crystal  space group  system  method  remark  result  observed
monoclinic ordered Na1.75Li0.25S  Pm, No. 6  -  r2SCAN+D3(BJ)-ATM  -  orientationally averaged effective hole mass (harmonic average) 0.887 m₀; mixing energy relative to Li2S and Na2S in the Pnma structure -1.530 meV/atom  -
tetragonal ordered Mg0.5Hg0.5Se  I-42d, No. 122  -  r2SCAN  doubtful  κph ∥ c at 300 K 0.948 W/m·K  -
trigonal CsHgInCl6  P312, No. 149  -  r2SCAN  -  V/N 34.6 Å^3/atom  -
tetragonal GaBP2  P-4m2, No. 115  under uniaxial strain of +1.6% in the [100] direction  PBEsol  -  strain energy per atom 2.396 meV/atom; uniaxial stress (tension positive) 3.219 GPa  -
orthorhombic V6AlGe  Amm2, No. 38  -  r2SCAN  -  DOS near EF (about ±0.2 eV) 0.698 states/eV per atom  -
cubic diamond (carbon)  -  under uniaxial strain of +2.4% in the [111] direction  LDA  -  V/N 5.6 Å^3/atom  unstrained C (Fd-3m): volume = 5.67 Å³/atom (diffraction)
tetragonal TiCuSiP  P4/nmm, No. 129  -  PET-OMAD-S (machine-learned potential)  -  lowest zone-center optical phonon frequency (negative if imaginary) 113.1 cm-1  -
Ag2GeSiSe4  Fmm2  -  r2SCAN  -  V/N 24.9 Å^3/atom  -
hexagonal TaRu3  P6_3/mmc, No. 194  -  r2SCAN  -  unit-cell edge length a 5.555 Å; cell parameter along the c axis 4.348 Å; crystallographic density Dx 13.84 g/cm^3; mean nearest-neighbour (NN) spacing 2.701 Å  -
orthorhombic ordered Ga0.5Al0.5N  Pmc2_1, No. 26  -2% equibiaxial strain in (001)  HLE17  -  calculated minimum direct energy gap 3.677 eV  -
cubic Pd3In  Pm-3m, No. 221  under uniaxial strain of +2% in the [001] direction  TPSS  -  V/N 16.0 Å^3/atom  -
orthorhombic ordered In0.5Al0.5S  Pnma, No. 62  constrained to the InAlSe2 lattice  HSE12  -  calculated minimum direct energy gap 2.151 eV  -